First-principles data

According to LC-ωPBE, ZrSeS [P3m1] (at the r2SCAN+rVV10 geometry) has a calculated band gap of 5.71 eV. In the lab, ZrSeS (alloy, P-3m1) shows a band gap of 1.32 eV (optical absorption). At the vdW-DF3-opt2 level, tetragonal Na3SbS4 [P-421c] shows a formation energy per atom of -0.82 eV atom⁻¹. At the vdW-DF3-opt2 level, gaspéite (nickel(II) carbonate) shows an average volume per atom of 8.9 A^3/atom. Measurements on it find a volume of 8.98 Å³/atom (diffraction). At the LAK level, Fe$_{2}$MnSi [Fm$\bar{3}$m] shows a formation energy per atom of -0.03 eV atom⁻¹. At the evGW0 level, orthorhombic silver niobium oxide [Pbcm] (r2SCAN-optimized structure) shows a calculated band gap of 3.66 eV. When it is measured, the optical gap is 2.8 eV (roughly, at an unstated temperature, by optical absorption, on a polycrystal). According to G0W0@r2SCAN, plus r2SCAN's shift by spin-orbit coupling, Ag$_{2}$Nb(S$_{2}$)(P$_{2}$S$_{6}$) [Pnma] (r2SCAN-optimized structure) has a calculated band gap of 2.88 eV. According to OFR2, Lu5Si3 [P63/mcm] has a lattice constant a of 8.146 angstrom and a c lattice constant of 6.091 angstrom. In experiments on Lu5Si3 (P63/mcm), a = 8.21, c = 6.14 Å (Mn5Si3 type). At the HSE level, marcasite-type osmium diantimonide shows a lattice constant a of 5.939 angstrom, a b lattice parameter of 6.690 angstrom and a c lattice constant of 3.209 angstrom. Measurements on OsSb2 (Pnnm) find a = 5.912, c = 3.196 Å (on the paper's own axes). At the r2SCANh level, Heusler Mn$_{2}$VGa [Fm$\bar{3}$m] shows an average volume per atom of 14.6 A^3/atom. Experiment gives Mn2VGa (Fm-3m) a volume of 14.15 Å³/atom (diffraction). According to MS2, diamond (carbon) has a calculated band gap of 4.78 eV. Experimentally, it has a band gap of 5.48 eV (diamond, 0 K). At the GGA-PBEsol level, Pb$_{3}$(B$_{3}$O$_{7}$)(NO$_{3}$) [Pnma] shows a lattice constant a of 10.398 angstrom, a b lattice parameter of 8.067 angstrom and a c lattice constant of 11.016 angstrom. Experimentally, it has a = 10.348, b = 7.891, c = 11.212 Å (293 K, diffraction, on the paper's own axes). According to HSE, AgPd(IO$_{3}$)$_{3}$ [P$\bar{1}$] (remark: it relaxed far from the starting structure) has a calculated min. direct gap of 3.49 eV.